Computed values

HSE gives NbKSi2O7 [P4bm] an electronic permittivity of 2.89, a refractive index of 1.70, a birefringence of 0.014, a reflectance below the gap of 0.067 and an electronic polarisability of 14.4 Å³ per formula unit.

r2SCAN with spin–orbit coupling predicts that conduction-band electrons in CuBaN [C2/c] (remark: The undoped crystal's own electrons and holes change the coefficient by 10 μV/K or more up to 10¹⁹ per cm³ at 300 K, up to 10²⁰ at 600 K and up to 10²⁰ at 900 K, and the second set's often at heavier doping and lower temperature too. Those values hang on the gap, and on giving electrons and holes the same relaxation time. r2SCAN can close a real gap. HSE06 gives these bands a gap of 0.55 eV) has a Seebeck coefficient at 300 K (doping 1e+18 per cm³) of -46 μV/K, a Seebeck coefficient at 300 K (doping 1e+19 per cm³) of -68 μV/K and a Seebeck coefficient at 300 K (doping 1e+20 per cm³) of -49 μV/K.

r²SCAN predicts that TlBS2 [R-3m] has a rms displacement along one axis at 298 K (Tl) of 0.174 Å, a rms displacement along one axis at 298 K (B) of 0.115 Å and a rms displacement along one axis at 298 K (S) of 0.120 Å.

HSE06 with spin–orbit coupling predicts that hole transport in ScYO3 [R-3] has a Seebeck coefficient at 900 K (doping 1e+18 per cm³) of 901 μV/K, a Seebeck coefficient at 900 K (doping 1e+19 per cm³) of 703 μV/K, a Seebeck coefficient at 900 K (doping 1e+20 per cm³) of 505 μV/K and a Seebeck coefficient at 900 K (doping 1e+21 per cm³) of 306 μV/K.

GGA-PBEsol predicts that PtMn3N antiperovskite has a resistivity at 300 K (a) of 96 μΩ cm and a resistivity at 300 K (c) of 280 μΩ cm. As measured, PtMn3N (Pm-3m) has a resistivity of 109 μΩ cm (film, 5 nm, 295 K, DC four-point probe).

r²SCAN gives YNi6Ge4 [P-6m2] an electron phonon coupling lambda of 0.33, a three lowest branches share of lambda of 25 %, a superconducting temperature of 0.00 K, a superconducting temperature anisotropic of 0.00 K, a Sommerfeld coefficient with phonon enhancement of 21 mJ/(K² mol of formula units) and a states of both spins at Fermi level of 0.61 per eV per atom.

r2SCAN+rVV10 predicts that CaSr4S5 [I4/mmm] has a highest phonon frequency of 322 cm-1, a highest longitudinal phonon frequency at gamma of 322 cm-1, a mean phonon frequency of 169 cm-1, a Debye temperature of the mean phonon frequency of 325 K, a widest phonon gap of 0 cm-1 and a zero point energy of 31.5 meV/atom.

r2SCAN with spin–orbit coupling gives hole transport in Pd4TiZrHfAs4 [Pm] (remark: The undoped crystal's own electrons and holes change the coefficient by 10 μV/K or more up to 10²⁰ per cm³ at 300 K, up to 10²¹ at 600 K and up to 10²¹ at 900 K, and the second set's often at heavier doping and lower temperature too. Those values hang on the overlap, and on giving electrons and holes the same relaxation time. r2SCAN can close a real gap. HSE06 gives these bands no gap) a Seebeck coefficient at 300 K (doping 1e+18 per cm³) of 5 μV/K, a Seebeck coefficient at 300 K (doping 1e+19 per cm³) of 6 μV/K, a Seebeck coefficient at 300 K (doping 1e+20 per cm³) of 15 μV/K and a Seebeck coefficient at 300 K (doping 1e+21 per cm³) of 35 μV/K.

r²SCAN predicts that monoclinic AgSbS2 [C2/c] (temperature: 300 K) has a cubic forces at classical thermal displacements percent of harmonic of 22, a four phonon percent of heat carrying phonons scattering of 19 and a tunnelling percent of conductivity of 21.

r²SCAN predicts that MgAgPO4 [I-4] (temperature: 300 K) has a frequency below which heat is carried (50%) of 36 cm-1 and a frequency below which heat is carried (90%) of 201 cm-1.

HSE predicts that Sr3B2O6 [Pnnm] has an electronic permittivity of 2.72, a refractive index of 1.65, a birefringence of 0.025, a reflectance below the gap of 0.060 and an electronic polarisability of 13.9 Å³ per formula unit.

r²SCAN predicts that orthorhombic GaAgS2 (remark: signs depend on the cell's orientation) has a piezoelectric strain coefficient (d15) of 8.8 pC/N, a piezoelectric strain coefficient (d24) of 7.4 pC/N, a piezoelectric strain coefficient (d31) of 3.3 pC/N, a piezoelectric strain coefficient (d32) of 2.5 pC/N and a piezoelectric strain coefficient (d33) of -5.0 pC/N.

r²SCAN gives ReAgO4 [I41/a] a highest phonon frequency of 958 cm-1, a mean phonon frequency of 346 cm-1, a Debye temperature of the mean phonon frequency of 664 K, a widest phonon gap of 465 cm-1, a zero point energy of 64.4 meV/atom and an isochoric specific heat at 298 K of 0.320 J/(g K).

r2SCAN+U predicts that CrV2MoO6 [R3] (at 300 K) has a median free path (heat carriers) of 68 nm, a median speed (heat carriers) of 3.9 km/s and a median lifetime (heat carriers) of 16 ps.

r²SCAN predicts that BaTa2O6 [C2/m] (at 300 K) has a median speed (heat carriers along the worst direction) of 1.4 km/s and a median lifetime (heat carriers along the worst direction) of 16 ps.

r²SCAN predicts that HgBeS2 [Cm] (remark: signs depend on the cell's orientation) has a piezoelectric strain coefficient (d31) of -0.3 pC/N, a piezoelectric strain coefficient (d32) of -1.7 pC/N, a piezoelectric strain coefficient (d33) of 1.4 pC/N and a piezoelectric strain coefficient (d35) of -7.7 pC/N.

HSE06 with spin–orbit coupling gives electrons in BaAl2Te4 [Cccm] a Seebeck coefficient at 900 K (doping 1e+18 per cm³) of -492 μV/K, a Seebeck coefficient at 900 K (doping 1e+19 per cm³) of -297 μV/K and a Seebeck coefficient at 900 K (doping 1e+20 per cm³) of -127 μV/K.

r2SCAN and r2SCAN+rVV10 predicts that MoW3Se2S6 [P-6m2] has a refractive indices for light polarised (across c) of 3.749 and a refractive indices for light polarised (along c) of 2.403.

r²SCAN predicts that Zn2EuGe2 [P4/nmm] has a rms displacement along one axis at 298 K (Eu) of 0.100 Å, a rms displacement along one axis at 298 K (Zn) of 0.107 Å and a rms displacement along one axis at 298 K (Ge) of 0.097 Å.

r²SCAN gives PdNa2F4 [P21/c] (temperature: 300 K) a cubic forces at classical thermal displacements percent of harmonic of 24, a four phonon percent of heat carrying phonons scattering of 12 and a tunnelling percent of conductivity of 19.

r2SCAN with spin–orbit coupling gives Y2GeNbN5 [Cmc21] (remark: The undoped crystal's own electrons and holes change the coefficient by 10 μV/K or more up to 10¹⁸ per cm³ at 600 K and up to 10¹⁹ at 900 K, and the second set's often at heavier doping and lower temperature too. Those values, of which some even have their sign reversed, hang on the gap, and on giving electrons and holes the same relaxation time. r2SCAN usually makes a gap too narrow. HSE06 gives these bands a gap of 1.09 eV) a undoped conductivity over relaxation time (a, 300 K) of 2.7e-05 ×10¹⁸ per Ω m s, a undoped conductivity over relaxation time (a, 600 K) of 0.024 ×10¹⁸ per Ω m s, a undoped conductivity over relaxation time (a, 900 K) of 0.32 ×10¹⁸ per Ω m s, a undoped conductivity over relaxation time (b, 300 K) of 5.9e-06 ×10¹⁸ per Ω m s, a undoped conductivity over relaxation time (b, 600 K) of 0.0057 ×10¹⁸ per Ω m s and a undoped conductivity over relaxation time (b, 900 K) of 0.073 ×10¹⁸ per Ω m s.

r²SCAN predicts that SeS2 [P1] (remark: signs depend on the cell's orientation) has a second-harmonic coefficient (d12) of -13.4 pm/V, a second-harmonic coefficient (d14) of 8.83 pm/V, a second-harmonic coefficient (d22) of -8.60 pm/V, a second-harmonic coefficient (d23) of 5.61 pm/V, a second-harmonic coefficient (d13) of 5.02 pm/V and a second-harmonic coefficient (d33) of -4.93 pm/V.

r2SCAN+rVV10 predicts that SrIn2Se2S2 [Cccm] (at 300 K) has a frequency below which heat is carried in 100 nm grains (50%) of 43 cm-1 and a frequency below which heat is carried in 100 nm grains (90%) of 115 cm-1.

r2SCAN with spin–orbit coupling gives conduction-band electrons in α-GaCuO2 a Seebeck coefficient at 900 K (doping 1e+18 per cm³) of -543 μV/K, a Seebeck coefficient at 900 K (doping 1e+19 per cm³) of -352 μV/K and a Seebeck coefficient at 900 K (doping 1e+20 per cm³) of -168 μV/K.